{"formula": "copper magnesium aluminum oxide (CuMg₃₀AlO₃₂)", "sg": "P4/mmm", "xc": "hybrid DFT (HSE06)", "ΔEf [eV/atom]": -2.74}
{"formula": "c-trihafnium tetranitride", "xc": "r²SCANh", "ΔEf [eV/atom]": -1.81}
{"formula": "sodium gallium telluride (NaGa₃Te₅)", "sg": "P2₁3", "xc": "r²SCAN+rVV10", "ΔEf [eV/atom]": -0.53}
{"formula": "TiTaVO7", "sg": "P213", "xc": "DFT (r2SCAN)", "ΔEf [eV/atom]": -2.94}
{"formula": "CdNiSi₂O₆", "sg": "C2/c", "xc": "r²SCAN+U", "ΔEf [eV/atom]": -2.41}
{"formula": "Ta2Nb3C4", "sg": "C2/m", "xc": "DFT (r2SCAN)", "ΔEf [eV/atom]": -0.67}
{"formula": "WPt3", "sg": "Cm", "xc": "DFT (r2SCAN)", "ΔEf [eV/atom]": -0.29}
{"formula": "Sr2InO3Cl", "sg": "P4/nmm", "xc": "r²SCAN+rVV10", "ΔEf [eV/atom]": -2.64}
{"formula": "NiPt2Si3", "sg": "Pnma", "xc": "DFT (r2SCAN)", "ΔEf [eV/atom]": -0.61}
{"formula": "Mn2GeO6", "sg": "Pmma", "xc": "DFT (r2SCAN)", "ΔEf [eV/atom]": -1.94}
{"formula": "lithium scandium titanium nitride (LiSc₂Ti₂N₅)", "sg": "P1̄", "xc": "hybrid DFT (HSE06)", "ΔEf [eV/atom]": -1.72}
{"formula": "W-Pt-Cu compound W₂Pt₅Cu₂", "sg": "I4/mmm", "xc": "DFT (r2SCAN)", "ΔEf [eV/atom]": -0.19}
{"formula": "SrPb2Cd2S3F4", "sg": "P-4m2", "xc": "DFT (r2SCAN)", "ΔEf [eV/atom]": -2.04}
{"formula": "Hf2GaAs3", "sg": "P-4m2", "xc": "r²SCAN+rVV10", "ΔEf [eV/atom]": -0.84}
{"formula": "Pd-Pt-Au-Bi compound Pd₄Pt₂Au₃Bi", "sg": "I4/mmm", "xc": "r²SCAN+rVV10", "ΔEf [eV/atom]": -0.10}
{"formula": "HfNi4Si2", "sg": "P42/mnm", "xc": "DFT (r2SCAN)", "ΔEf [eV/atom]": -0.64}
{"formula": "Zr₅N₆F₂", "sg": "R3̄m", "xc": "r²SCAN+rVV10", "ΔEf [eV/atom]": -2.28}
{"formula": "Ag4AlTe2I3", "sg": "I-4m2", "xc": "r²SCAN+rVV10", "ΔEf [eV/atom]": -0.29}
{"formula": "LaTcRuSi2", "sg": "I-4m2", "xc": "DFT (r2SCAN)", "ΔEf [eV/atom]": -0.79}
{"formula": "Sr3Ta4O12F2", "sg": "R-3m", "xc": "DFT (r2SCAN)", "ΔEf [eV/atom]": -3.41}
{"formula": "LiBaAgGeS₄", "sg": "P4̄2₁m", "xc": "r²SCAN+rVV10", "ΔEf [eV/atom]": -1.20}
{"formula": "Cu₂MgSiTe₃S", "sg": "Cm", "xc": "r²SCAN+rVV10", "ΔEf [eV/atom]": -0.42}
{"formula": "Sr₁₂Ga₈Al₆O₃₂Te", "sg": "I4̄", "xc": "DFT (r2SCAN)", "ΔEf [eV/atom]": -2.83}
{"formula": "LiTcO2F4", "sg": "P-421m", "xc": "r²SCAN+rVV10", "ΔEf [eV/atom]": -2.27}
{"formula": "C14 zirconium dialuminide", "xc": "OFR2", "ΔEf [eV/atom]": -0.58, "lab value": "formation enthalpy -162 kJ/mol, or -0.5597 eV/atom (Knudsen effusion)"}
{"formula": "niobium tungsten selenide (Nb₃WSe₈)", "sg": "P6₃/mmc", "xc": "vdW-DF-cx", "ΔEf [eV/atom]": -0.80}
{"formula": "MgV2O4(OH)4", "sg": "C2", "xc": "r²SCAN+rVV10", "ΔEf [eV/atom]": -1.99}
{"formula": "Dy3Sc2Ga3O12", "sg": "Ia-3d", "xc": "DFT (r2SCAN)", "ΔEf [eV/atom]": -3.28}
{"formula": "lithium strontium arsenide (LiSrAs)", "sg": "P6̄m2", "xc": "DFT (r2SCAN)", "ΔEf [eV/atom]": -1.17}
{"formula": "Li₁₈CaMg₂Hf₆Zr₆N₂₄", "sg": "C2/m", "xc": "DFT (r2SCAN)", "ΔEf [eV/atom]": -1.36}
{"formula": "trizinc diborate (Zn₃(BO₃)₂)", "sg": "Pnnm", "xc": "DFT (r2SCAN)", "ΔEf [eV/atom]": -2.04}
{"formula": "In2Ta3HS6", "sg": "P-3c1", "xc": "r²SCAN+rVV10", "ΔEf [eV/atom]": -0.97}